Simulation summary

- Cd2SSe [R3m], (11-20) surface, 4.3 Å film: PBE ionization energy 5.89 eV
- BiSbSTe2 [R3m], 2D sheet, 1L: PBE+D3(BJ) conduction-band effective mass 0.11 m_e
- VCl3 (vanadium(III) chloride), 2D sheet: r2SCAN largest on-site spin moment 1.956 μ_B
- CoCr2O4 [I41/amd], Sb substituting for Co, 1 in 4: r2SCAN (remark: doubtful) substitution energy E_sub 3.21 eV
- rhombohedral lithium niobate [R3c]: r2SCAN (remark: doubtful: it includes the strain energy of another functional's geometry) formation energy -2.82 eV/atom [experimental value: formation enthalpy = -2.8299 eV/atom (hexagonal, 298 K)]
- Ge3N4 [I-43d], B substituting for Ge, 1 in 12: r2SCAN cell spin magnetic moment 1 μ_B, largest on-site spin moment 0.084 μ_B
- zinc-blende GaP [F-43m], (110) surface, 5.8 Å film: HSE06@PBE ionization energy 5.86 eV [experimental value: ionisation energy = 6.01 eV ((110) face)]
- (311)-oriented alpha-tin surface, 11.8 Å film with H-terminated surfaces: PW91 ionization energy 4.74 eV